Computed values

## orthorhombic cobalt monophosphide
RPBE results
average volume per atom: 11.7 A^3/atom
measured: volume 11.66 Å³/atom (diffraction)

## tetraberyllium boride (space group #129)
SCAN results
average volume per atom: 7.8 A^3/atom
measured: volume 8.00 Å³/atom (diffraction)

## tarapacaite (dipotassium chromate)
rev-vdW-DF2 results
average volume per atom: 16.6 A^3/atom
measured: volume 16.84 Å³/atom (diffraction)

## tetragonal calcium wolframate
rev-vdW-DF2 results
average volume per atom: 13.0 A^3/atom
measured: volume 13.02 Å³/atom (298 K, diffraction)

## type-I clathrate K4Si23
GGA-PBE results
average volume per atom: 20.5 A^3/atom
measured: volume 20.24 Å³/atom (diffraction)

## Na2OSb2Ti2 (space group #139)
rVV10 results
average volume per atom: 20.8 A^3/atom
measured: volume 20.40 Å³/atom (diffraction)

## cubic boron monophosphide
r2SCAN, at 300 K with vibrations results
average volume per atom: 11.8 A^3/atom
measured: volume 11.77 Å³/atom (diffraction)

## thallium tetrathiophosphate (space group #62)
r2SCAN+D4 results
average volume per atom: 27.3 A^3/atom
measured: volume 26.53 Å³/atom (diffraction)

## eulytine-type bismuth orthogermanate
GGA-PBE results
average volume per atom: 16.1 A^3/atom
measured: volume 15.34 Å³/atom (diffraction)

## CuAs2O4 (space group P42/mbc)
r2SCANh results
average volume per atom: 14.8 A^3/atom
measured: volume 14.65 Å³/atom (diffraction)

## Magnéli phase tetravanadium heptoxide
HSEsol results
average volume per atom: 9.8 A^3/atom
measured: volume 9.82 Å³/atom (diffraction)

## AlCNb2 MAX phase (space group #194)
r2SCAN-L results
average volume per atom: 14.5 A^3/atom